Calculations on C13H18ClNO2S [P-1] with r²SCAN+rVV10 shifted to the HSE06 gap yield a refractive index at long wavelengths of 1.70, an electronic permittivity of 2.89, a refractive index at 589 nm of 1.73, a birefringence at long wavelengths of 0.175, a birefringence at 589 nm of 0.199 and a Abbe number of 35. With r²SCAN+rVV10 shifted to the HSE06 gap, we obtain for HgInZrI6 [P312] a refractive index at long wavelengths of 2.81, an electronic permittivity of 7.90, a refractive index at 589 nm of 2.45, a birefringence at long wavelengths of 0.490, a birefringence at 589 nm of 0.078 and an onset of direct absorption at 1 per μm of 0.56 eV. Calculations on CsRbPdF6 [P3m1] with r²SCAN shifted to the HSE06 gap yield a refractive index at long wavelengths of 1.63, an electronic permittivity of 2.66, a refractive index at 589 nm of 1.65, a birefringence at long wavelengths of 0.026, a birefringence at 589 nm of 0.027 and a Abbe number of 37. With r²SCAN+rVV10 shifted to the HSE06 gap, we obtain for K2Ge3Br8 [C2/m] a refractive index at long wavelengths of 2.09, an electronic permittivity of 4.35, a refractive index at 589 nm of 2.19, a birefringence at long wavelengths of 0.047, a birefringence at 589 nm of 0.061 and a Abbe number of 14. In the lab, Bi2Se3 (R-3m) shows an electronic permittivity of 29 (single crystal, in the basal plane, infrared optics). With r²SCAN+rVV10 shifted to the HSE06 gap, we obtain for Bi2Se3 [P21/m] a refractive index at long wavelengths of 3.72, an electronic permittivity of 13.8, a refractive index at 589 nm of 5.18, a birefringence at long wavelengths of 0.288, a birefringence at 589 nm of 0.690 and an onset of direct absorption at 1 per μm of 1.60 eV. With r²SCAN shifted to the HSE06 gap, we obtain for ThCoBi [F-43m] a refractive index at long wavelengths of 4.34, an electronic permittivity of 18.8, a refractive index at 589 nm of 4.77, an onset of direct absorption at 1 per μm of 1.72 eV, a calculated onset above band gap of 0.63 eV and an onset of direct absorption at 10 per μm of 1.79 eV. Calculations on RbPt2O3 [R-3m] with r²SCAN shifted to the HSE06 gap yield a refractive index at long wavelengths of 2.27, an electronic permittivity of 5.13, a refractive index at 589 nm of 2.41, a birefringence at long wavelengths of 0.435, a birefringence at 589 nm of 0.568 and an onset of direct absorption at 1 per μm of 2.51 eV. With r²SCAN shifted to the HSE06 gap + SOC, we obtain for Pb2Bi2Se2S3 [P-3m1] a refractive index at long wavelengths of 4.30, an electronic permittivity of 18.5, a refractive index at 589 nm of 5.14, a birefringence at long wavelengths of 0.279, a birefringence at 589 nm of 0.091 and an onset of direct absorption at 1 per μm of 0.52 eV. Measurements on Al2CO (hexagonal, P63mc) find a refractive index of 2.16 (at 589 nm, along c). Calculations on Al2CO [Pna21] with r²SCAN shifted to the HSE06 gap yield a refractive index at long wavelengths of 2.17, an electronic permittivity of 4.71, a refractive index at 589 nm of 2.24, a birefringence at long wavelengths of 0.047, a birefringence at 589 nm of 0.054 and a Abbe number of 25. With r²SCAN+rVV10 shifted to the HSE06 gap, we obtain for RuOBrCl [Imm2] a refractive index at long wavelengths of 3.39, an electronic permittivity of 11.5, a birefringence at long wavelengths of 2.337, a birefringence at 589 nm of 12.37, an onset of direct absorption at 1 per μm of 1.98 eV and a calculated onset above band gap of 0.00 eV. With r²SCAN+U+rVV10 shifted to the HSE06 gap, we obtain for RbBiCrI6 [C2] a refractive index at long wavelengths of 2.09, an electronic permittivity of 4.35, a refractive index at 589 nm of 2.19, a birefringence at long wavelengths of 0.077, a birefringence at 589 nm of 0.100 and an onset of direct absorption at 1 per μm of 2.57 eV. Calculations on Na5CuO2Se [P4/mmm] with r²SCAN shifted to the HSE06 gap yield a refractive index at long wavelengths of 1.79, an electronic permittivity of 3.22, a refractive index at 589 nm of 1.86, a birefringence at long wavelengths of 0.017, a birefringence at 589 nm of 0.013 and a Abbe number of 15. With r²SCAN shifted to the HSE06 gap, we obtain for InS [I4/mmm] a refractive index at long wavelengths of 3.26, an electronic permittivity of 10.6, a refractive index at 589 nm of 3.92, a birefringence at long wavelengths of 0.238, a birefringence at 589 nm of 0.411 and an onset of direct absorption at 1 per μm of 1.67 eV. With r²SCAN+rVV10 shifted to the HSE06 gap, we obtain for Cs3NaNp3S8 [R-3m] a refractive index at long wavelengths of 2.20, an electronic permittivity of 4.83, a refractive index at 589 nm of 2.37, a birefringence at long wavelengths of 0.180, a birefringence at 589 nm of 0.302 and an onset of direct absorption at 1 per μm of 2.45 eV. Calculations on Rb2TeO3 [C2/m] with r²SCAN shifted to the HSE06 gap yield a refractive index at long wavelengths of 1.70, an electronic permittivity of 2.87, a refractive index at 589 nm of 1.73, a birefringence at long wavelengths of 0.082, a birefringence at 589 nm of 0.094 and a Abbe number of 29. Calculations on TlPbPuBr6 [P-31c] with r²SCAN+rVV10 shifted to the HSE06 gap yield a refractive index at long wavelengths of 1.88, an electronic permittivity of 3.54, a refractive index at 589 nm of 1.92, a birefringence at long wavelengths of 0.040, a birefringence at 589 nm of 0.044 and a Abbe number of 30.